Calculated properties

Formula & Symmetry & System & Method & Remark & Result & lab value \\
\hline
tetragonal CdGa$_2$O$_4$ & I-4, tetragonal & - & r²SCAN & - & bulk modulus 84 GPa & - \\
monoclinic LiYO$_2$ & P2$_1$/c, monoclinic & under uniaxial strain of -1.2% in the [010] direction & PBEsol & - & lattice constant a 6.184 Å; lattice constant b 6.018 Å; lattice constant c 6.290 Å; density 4.173 g/cm³; mean distance to the nearest neighbour 1.976 Å; shortest distance from Y to its first shell of neighbours 2.192 Å & LiYO2 (P21/c): a = 6.116, b = 6.189, c = 6.197 Å (structure determination, on the paper's own axes); unstrained LiYO2 (phase not stated): density = 4.12 g/cm³ \\
CoNiPBr & P3m1 & - & r²SCAN & - & mean Fermi velocity 3.150 10⁵ m/s; largest spin moment on one atom 2.049 μB & - \\
trigonal Hf$_2$S$_3$Se & P3m1, trigonal & (0001)-plane biaxial strain: -3% & r2SCAN+rVV10 & - & computed band gap 0.26 eV & - \\
beta-SnSe & Cmcm & - & rev-vdW-DF2 & - & density 6.129 g/cm³; mean distance to the nearest neighbour 2.741 Å; lattice constant a 4.264 Å; lattice constant b 11.76 Å; shortest distance from Sn to another atom 2.741 Å & SnSe (orthorhombic, Pnma): density = 6.18 g/cm³ \\
orthorhombic Ga$_8$PAs$_6$Sb & Pmm2, orthorhombic & - & PBEsol & - & hole mass (harmonic mean over directions) 0.062 m_e & - \\
monoclinic SnGe$_3$Se$_4$ & Pm, monoclinic & under uniaxial strain of -2% in the [100] direction & rev-vdW-DF2 & - & computed band gap 0.50 eV & - \\
trigonal ZrSi$_3$C$_4$ & P3m1, trigonal & - & GFN1-xTB (tight binding) & - & mean electron effective mass 2.05 electron masses & - \\
trigonal Te & - & +1.6% (0001) biaxial strain, out-of-plane dimension fixed & rev-vdW-DF2 & - & lowest optical phonon at the zone centre (negative if imaginary) 81.10 cm⁻¹ & - \\
cubic PtInGa & F-43m, cubic & - & PBE & - & volume 20.4 Å³ per atom & - \\
hexagonal LuRu$_3$B$_2$ & P6/mmm, hexagonal & (0001)-plane biaxial strain: -3% & rSCAN & - & computed band gap 0.00 eV & unstrained LuRu3B2 (P6/mmm): band gap = 0 eV (a metal, no gap) \\
WReS2Te2 & Pmn21 & - & LDA & doubtful: it includes the strain energy of another functional's geometry & formation energy -0.38 eV per atom & - \\